{"compound": "WMo6", "space_group": "Fmmm", "system": "+0.75% biaxial strain in the (001) plane", "method": "PET-OMat-S (machine-learned potential)", "atomic volume [Å³/atom]": 16.0}
{"compound": "Ru2Co3Ni3", "space_group": "P-4m2", "system": "in the unit cell of Fe2Co3Ni3", "method": "PW91", "magnetic moment per atom [μB per atom]": 0.57}
{"compound": "WCoCu", "space_group": "P3_112", "method": "EAM (force field)", "Voigt–Reuss–Hill shear modulus [GPa]": 72.29, "isotropic Young's modulus in the Voigt–Reuss–Hill (VRH) scheme [GPa]": 196.3, "elastic tensor component C11 [GPa]": 331.1, "elastic tensor component C12 [GPa]": 172.4, "elastic tensor component C13 [GPa]": 156.1, "elastic tensor component C33 [GPa]": 458.9}
{"compound": "NiFe", "space_group": "R-3m", "system": "under uniaxial strain of +1% in the [11-20] direction", "expt.": "unstrained NiFe (P4/mmm): volume 11.49 Å³/atom (diffraction)", "method": "DFT-PBEsol", "atomic volume [Å³/atom]": 10.8}
{"compound": "SrCaTi2O6", "space_group": "Cmcm", "system": "ε_biax = -1% in the (001) plane", "method": "DFT-PBE", "d_max from O to its first coordination shell [Å]": 1.991, "strain along the (001) plane normal [%]": 0.782}
{"compound": "SnSe2", "system": "sheet", "method": "DFT (LDA)", "average in-plane Young's modulus of the sheet [N/m]": 63.77}
{"compound": "Al4P2BiSb", "space_group": "Pmm2", "system": "under uniaxial strain of -1.2% in the [010] direction", "method": "DFT-PBEsol", "elastic strain energy [meV per atom]": 1.080, "uniaxial stress (tension positive) [GPa]": -1.152}
{"compound": "Cu2InAlO4", "space_group": "P2/m", "system": "+1.5% strain along the [010] axis, no transverse cell relaxation", "method": "DFT-PBEsol", "mean nearest-neighbor separation [Å]": 1.888, "minimum first-shell distance around Al [Å]": 1.900, "d_max from Al to its first coordination shell [Å]": 1.997}
{"compound": "PbBi2ZrO6", "space_group": "R3", "method": "DFT (LDA)", "reciprocal of the direction-averaged inverse hole effective mass [mₑ]": 0.824}
{"compound": "HfTiNbN3", "space_group": "P3m1", "method": "DFT (LDA)", "density of states N(E) averaged over approximately E_F ± 0.4 eV [states/eV per atom]": 0.409}
{"compound": "Sm3Co2In9", "space_group": "C2/m", "method": "DFT-PBE", "atomic volume [Å³/atom]": 23.3}
{"compound": "Co3Ag3Al2", "space_group": "Fmmm", "method": "DFT-PBEsol", "atomic volume [Å³/atom]": 13.4}
{"compound": "FeB-type TiSi", "space_group": "Pnma", "system": "-3% uniaxial strain along [100]", "method": "MACE-MPA-0 (machine-learned potential)", "elastic strain energy [meV per atom]": 5.822, "uniaxial stress (tension positive) [GPa]": -4.239}
{"compound": "Mo3CrN4", "space_group": "P-6m2", "system": "(0001) biaxial strain, ε_∥ = +1.6%, ε_⊥ = 0", "method": "optB88-vdW", "theoretical bandgap energy [eV]": 0.00}
{"compound": "GeSi3", "space_group": "P-4m2", "method": "GW (G₀W₀@LDA)", "theoretical minimum direct energy gap [eV]": 1.163}
{"compound": "LuNiFeO4", "space_group": "R3m", "system": "ε_biax = -2% in the (0001) plane", "method": "DFT-PBE", "strain along the (0001) plane normal [%]": 1.981}